{"compound": "Hf2Si3C5", "space_group": "I-4m2", "method": "MACE-MPA-0 (machine-learned potential)", "C44 [GPa]": 37.09, "Poisson's ratio (Voigt–Reuss–Hill average)": 0.381, "longitudinal wave velocity of the polycrystalline aggregate [km/s]": 5.999, "polycrystalline transverse sound velocity [km/s]": 2.634, "Debye temperature from elastic constants [K]": 381.5}
{"compound": "MgZrIrNi", "space_group": "F-43m", "method": "DFT-PBEsol", "C44 [GPa]": 80.61, "Poisson's ratio (Voigt–Reuss–Hill average)": 0.373, "longitudinal wave velocity of the polycrystalline aggregate [km/s]": 4.744, "polycrystalline transverse sound velocity [km/s]": 2.136, "Debye temperature from elastic constants [K]": 287.4}
{"compound": "MoSi", "space_group": "P4/nmm", "method": "PET-OMAD-S (machine-learned potential)", "C44 [GPa]": 172.5, "Poisson's ratio (Voigt–Reuss–Hill average)": 0.243, "longitudinal wave velocity of the polycrystalline aggregate [km/s]": 7.150, "polycrystalline transverse sound velocity [km/s]": 4.167, "Debye temperature from elastic constants [K]": 574.3}
{"compound": "intermetallic LaAg₂Al₂", "space_group": "I4/mmm, tetragonal", "method": "SevenNet-l3i5 (machine-learned potential)", "C44 [GPa]": 28.08, "Poisson's ratio (Voigt–Reuss–Hill average)": 0.374, "longitudinal wave velocity of the polycrystalline aggregate [km/s]": 3.956, "polycrystalline transverse sound velocity [km/s]": 1.775, "Debye temperature from elastic constants [K]": 213.2}
{"compound": "Mg4Se3Te", "space_group": "R3m", "method": "PET-OMat-S (machine-learned potential)", "C44 [GPa]": 12.06, "Poisson's ratio (Voigt–Reuss–Hill average)": 0.341, "longitudinal wave velocity of the polycrystalline aggregate [km/s]": 4.241, "polycrystalline transverse sound velocity [km/s]": 2.082, "Debye temperature from elastic constants [K]": 227.3}
{"compound": "CsGaAsH", "space_group": "P3m1", "method": "PET-OMAD-S (machine-learned potential)", "C44 [GPa]": 22.02, "Poisson's ratio (Voigt–Reuss–Hill average)": 0.253, "longitudinal wave velocity of the polycrystalline aggregate [km/s]": 3.447, "polycrystalline transverse sound velocity [km/s]": 1.982, "Debye temperature from elastic constants [K]": 227.2}
{"compound": "Ca₂Au₂AsSb", "space_group": "P3m1, trigonal", "method": "PET-MAD-S 1.6 (machine-learned potential)", "C44 [GPa]": 23.73, "Poisson's ratio (Voigt–Reuss–Hill average)": 0.280, "longitudinal wave velocity of the polycrystalline aggregate [km/s]": 3.417, "polycrystalline transverse sound velocity [km/s]": 1.890, "Debye temperature from elastic constants [K]": 217.4}
{"compound": "Rb₂MnCl₅Br", "space_group": "I4mm, tetragonal", "method": "DFT-PBEsol", "C44 [GPa]": 9.11, "largest atomic spin magnetic moment [μ_B]": 2.809, "Poisson's ratio (Voigt–Reuss–Hill average)": 0.266, "longitudinal wave velocity of the polycrystalline aggregate [km/s]": 2.659, "polycrystalline transverse sound velocity [km/s]": 1.502, "Debye temperature from elastic constants [K]": 166.1}
{"compound": "radium platinum bromide RaPtBr₆", "space_group": "R-3m, rhombohedral", "method": "PET-MAD-S 1.6 (machine-learned potential)", "C44 [GPa]": 15.66, "Poisson's ratio (Voigt–Reuss–Hill average)": 0.286, "longitudinal wave velocity of the polycrystalline aggregate [km/s]": 2.472, "polycrystalline transverse sound velocity [km/s]": 1.354, "Debye temperature from elastic constants [K]": 140.8}
{"compound": "Cd3Al2Te6", "space_group": "R3", "method": "MACE-MPA-0 (machine-learned potential)", "C44 [GPa]": 11.10, "Poisson's ratio (Voigt–Reuss–Hill average)": 0.281, "longitudinal wave velocity of the polycrystalline aggregate [km/s]": 2.860, "polycrystalline transverse sound velocity [km/s]": 1.577, "Debye temperature from elastic constants [K]": 158.5}
{"compound": "In₂SeS", "space_group": "R3m, rhombohedral", "method": "MACE-MPA-0 (machine-learned potential)", "C44 [GPa]": 12.57, "Poisson's ratio (Voigt–Reuss–Hill average)": 0.302, "longitudinal wave velocity of the polycrystalline aggregate [km/s]": 2.883, "polycrystalline transverse sound velocity [km/s]": 1.536, "Debye temperature from elastic constants [K]": 172.2}
{"compound": "BaZnGa", "space_group": "P4/nmm", "method": "DFT-r2SCAN", "C44 [GPa]": 14.66, "ħω_p (directional average) [eV]": 3.630, "in-plane Drude plasma frequency [eV]": 4.384, "intraband plasma frequency ωp (E ∥ c) [eV]": 1.046, "ρ0λ averaged over transport directions [10⁻¹⁶ Ω m²]": 19.08, "ρλ perpendicular to the c-axis [10⁻¹⁶ Ω m²]": 13.11}
{"compound": "intermetallic RhAl₇", "space_group": "P4/mmm, tetragonal", "method": "PET-OMat-S (machine-learned potential)", "C44 [GPa]": 26.43, "Poisson's ratio (Voigt–Reuss–Hill average)": 0.306, "longitudinal wave velocity of the polycrystalline aggregate [km/s]": 5.330, "polycrystalline transverse sound velocity [km/s]": 2.819, "Debye temperature from elastic constants [K]": 376.2}
{"compound": "intermetallic Ir₃CuAl₄", "space_group": "P4/mmm, tetragonal", "method": "SevenNet-0 (machine-learned potential)", "C44 [GPa]": 37.77, "Poisson's ratio (Voigt–Reuss–Hill average)": 0.427, "longitudinal wave velocity of the polycrystalline aggregate [km/s]": 4.365, "polycrystalline transverse sound velocity [km/s]": 1.557, "Debye temperature from elastic constants [K]": 220.7}
{"compound": "K2NaTa3O9", "space_group": "P-3m1", "method": "MACE-MPA-0 (machine-learned potential)", "C44 [GPa]": 129.9, "Poisson's ratio (Voigt–Reuss–Hill average)": 0.247, "longitudinal wave velocity of the polycrystalline aggregate [km/s]": 6.937, "polycrystalline transverse sound velocity [km/s]": 4.023, "Debye temperature from elastic constants [K]": 566.1}
{"compound": "Bi₄P₂Se₃", "space_group": "P-3m1, trigonal", "method": "rVV10", "C44 [GPa]": 30.99, "Poisson's ratio (Voigt–Reuss–Hill average)": 0.236}
{"compound": "intermetallic TiNbMoAl₅", "space_group": "P4/mmm, tetragonal", "method": "PET-OMat-S (machine-learned potential)", "C44 [GPa]": 75.47, "Poisson's ratio (Voigt–Reuss–Hill average)": 0.295}
{"compound": "beryllium silver gallium selenide Be₂AgGaSe₄", "space_group": "I-42m, tetragonal", "method": "MACE-MPA-0+D3(BJ) (machine-learned potential)", "C44 [GPa]": 31.87, "Poisson's ratio (Voigt–Reuss–Hill average)": 0.331, "longitudinal wave velocity of the polycrystalline aggregate [km/s]": 4.403, "polycrystalline transverse sound velocity [km/s]": 2.211, "Debye temperature from elastic constants [K]": 269.9}
{"compound": "intermetallic ScPtPd₂", "space_group": "P4/mmm, tetragonal", "method": "PET-OMat-S (machine-learned potential)", "C44 [GPa]": 88.62, "Poisson's ratio (Voigt–Reuss–Hill average)": 0.327, "longitudinal wave velocity of the polycrystalline aggregate [km/s]": 4.528, "polycrystalline transverse sound velocity [km/s]": 2.295, "Debye temperature from elastic constants [K]": 303.5}
{"compound": "intermetallic BaLaCu₄", "space_group": "P6/mmm, hexagonal", "method": "PET-OMat-S (machine-learned potential)", "C44 [GPa]": 17.92, "Poisson's ratio (Voigt–Reuss–Hill average)": 0.349, "longitudinal wave velocity of the polycrystalline aggregate [km/s]": 3.341, "polycrystalline transverse sound velocity [km/s]": 1.609, "Debye temperature from elastic constants [K]": 189.8}
{"compound": "ZrTi2NbN4", "space_group": "R3m", "method": "PET-OMAD-S (machine-learned potential)", "C44 [GPa]": 191.2, "Poisson's ratio (Voigt–Reuss–Hill average)": 0.269, "longitudinal wave velocity of the polycrystalline aggregate [km/s]": 8.157, "polycrystalline transverse sound velocity [km/s]": 4.584, "Debye temperature from elastic constants [K]": 700.0}
{"compound": "RhGa2", "space_group": "I4/mcm", "method": "PET-OMAD-S (machine-learned potential)", "C44 [GPa]": 46.05, "Poisson's ratio (Voigt–Reuss–Hill average)": 0.327}
{"compound": "BaMgAg2Al2", "space_group": "P-3m1", "method": "PET-MAD-S 1.6 (machine-learned potential)", "C44 [GPa]": 17.12, "Poisson's ratio (Voigt–Reuss–Hill average)": 0.281, "longitudinal wave velocity of the polycrystalline aggregate [km/s]": 4.111, "polycrystalline transverse sound velocity [km/s]": 2.270, "Debye temperature from elastic constants [K]": 261.3}
{"compound": "LuTlSe2", "space_group": "R-3m", "method": "PET-OMAD-S (machine-learned potential)", "C44 [GPa]": 26.07, "Poisson's ratio (Voigt–Reuss–Hill average)": 0.296, "longitudinal wave velocity of the polycrystalline aggregate [km/s]": 2.817, "polycrystalline transverse sound velocity [km/s]": 1.516, "Debye temperature from elastic constants [K]": 168.4}
{"compound": "barium scandium gallium telluride BaScGaTe₄", "space_group": "P-42m, tetragonal", "method": "MACE-MPA-0 (machine-learned potential)", "C44 [GPa]": 11.94, "Poisson's ratio (Voigt–Reuss–Hill average)": 0.254, "longitudinal wave velocity of the polycrystalline aggregate [km/s]": 2.722, "polycrystalline transverse sound velocity [km/s]": 1.564, "Debye temperature from elastic constants [K]": 153.7}
{"compound": "yttrium zinc copper silicide YZnCuSi₂", "space_group": "I-4m2, tetragonal", "method": "PET-OMAD-S (machine-learned potential)", "C44 [GPa]": 50.40, "Poisson's ratio (Voigt–Reuss–Hill average)": 0.287, "longitudinal wave velocity of the polycrystalline aggregate [km/s]": 5.487, "polycrystalline transverse sound velocity [km/s]": 2.999, "Debye temperature from elastic constants [K]": 395.6}
{"compound": "Ag2CuSiTe4", "space_group": "I-42m", "method": "MACE-MPA-0 (machine-learned potential)", "C44 [GPa]": 16.47, "Poisson's ratio (Voigt–Reuss–Hill average)": 0.363, "longitudinal wave velocity of the polycrystalline aggregate [km/s]": 3.149, "polycrystalline transverse sound velocity [km/s]": 1.458, "Debye temperature from elastic constants [K]": 157.7}
{"compound": "luzonite Cu₃AsS₄", "method": "MACE-MPA-0 (machine-learned potential)", "C44 [GPa]": 34.37, "Poisson's ratio (Voigt–Reuss–Hill average)": 0.326, "longitudinal wave velocity of the polycrystalline aggregate [km/s]": 4.631, "polycrystalline transverse sound velocity [km/s]": 2.355, "Debye temperature from elastic constants [K]": 296.8, "measured": "Cu3AsS4 (phase not stated): longitudinal speed of sound = 5.5 km/s (298 K, ultrasound), transverse speed of sound = 3.3 km/s (298 K, ultrasound)"}
{"compound": "zinc scandium gallium oxide Zn₂ScGa₃O₈", "space_group": "R-3m, rhombohedral", "method": "SevenNet-0 (machine-learned potential)", "C44 [GPa]": 53.71, "Poisson's ratio (Voigt–Reuss–Hill average)": 0.326, "longitudinal wave velocity of the polycrystalline aggregate [km/s]": 6.606, "polycrystalline transverse sound velocity [km/s]": 3.358, "Debye temperature from elastic constants [K]": 501.1}
{"compound": "strontium ruthenium rhodium arsenide SrRuRhAs₂", "space_group": "I-4m2, tetragonal", "method": "PET-MAD-S 1.6 (machine-learned potential)", "C44 [GPa]": 15.37, "Poisson's ratio (Voigt–Reuss–Hill average)": 0.314, "longitudinal wave velocity of the polycrystalline aggregate [km/s]": 4.101, "polycrystalline transverse sound velocity [km/s]": 2.136, "Debye temperature from elastic constants [K]": 261.6}
{"compound": "intermetallic ScAg₂In₄", "space_group": "P4/mmm, tetragonal", "method": "PET-MAD-S 1.6 (machine-learned potential)", "C44 [GPa]": 28.07, "Poisson's ratio (Voigt–Reuss–Hill average)": 0.332, "longitudinal wave velocity of the polycrystalline aggregate [km/s]": 3.449, "polycrystalline transverse sound velocity [km/s]": 1.728, "Debye temperature from elastic constants [K]": 205.4}
{"compound": "PdSn2", "space_group": "Fm-3m", "method": "DFT (LDA)", "C44 [GPa]": 21.90, "Poisson's ratio (Voigt–Reuss–Hill average)": 0.391, "longitudinal wave velocity of the polycrystalline aggregate [km/s]": 3.913, "polycrystalline transverse sound velocity [km/s]": 1.654, "Debye temperature from elastic constants [K]": 199.4, "measured": "PdSn2 (tetragonal, I41/acd): Debye temperature = 172.2 K (calorimetric, low-temperature heat capacity)"}